| Crystal | Symmetry | Theory | Remark | Result | lab value |
|---|---|---|---|---|---|
| Tl2SnTe5 | I4/mcm | r2SCAN+rVV10 | - | enthalpy of formation -0.24 eV/atom | - |
| barium nickel fluoride (BaNiF4) | Cmc21 | r2SCAN+U | - | calculated smallest valence-to-conduction band separation at the same k-point 4.99 eV | - |
| AgBi2O2Br3 | I4/mmm | r2SCAN+rVV10 | - | calculated E_g 0.00 eV | - |
| Ag2BaSnSe4 | I222 | GGA-PBE | - | average volume per atom 29.4 Å³ per atom | volume 27.81 Å³/atom (298 K, diffraction) |
| GdAgZnP2 | P3m1 | r²SCAN | - | density ρ 6.66 g/cm³; energy relative to the most stable decomposition products 55 meV/atom; atomisation energy per atom 3.82 eV/atom | - |
| NiNb2O6 | P-31m | r2SCAN+U | - | magnetic moment per atom 0.00 μ_B/atom | - |
| behoite (beryllium hydroxide) | - | an optimally tuned hybrid (PBE-based) | - | calculated optimally tuned hybrid-functional separation between the lowest direct gap and the fundamental gap 0.00 eV; tuned fraction of short-range exact exchange 39.0 %; spread Ω of the Wannier function used in the optimal tuning 1.46 Å² | - |
| samarium chromite (SmCrO3) | R-3c | GGA-PBE | - | average volume per atom 11.4 Å³ per atom | SmCrO3 (Pm-3m): volume 11.50 Å³/atom (diffraction) |
| SrLaCd | P4/mbm | r²SCAN | - | enthalpy of formation -0.16 eV/atom | - |
| Ag2MgF4 | Cmmm | HSE | - | calculated E_g 2.98 eV | - |
| Ni5Be3 | P4/mmm | r²SCAN | the magnetic order is undecided | magnetic moment per atom 0.13 μ_B/atom | - |
| defect chalcopyrite zinc aluminum telluride | - | r2SCAN+rVV10 | - | density ρ 4.91 g/cm³; energy relative to the most stable decomposition products -24 meV/atom; atomisation energy per atom 3.29 eV/atom | density 4.95 g/cm³ (defect chalcopyrite, structure uncertain) |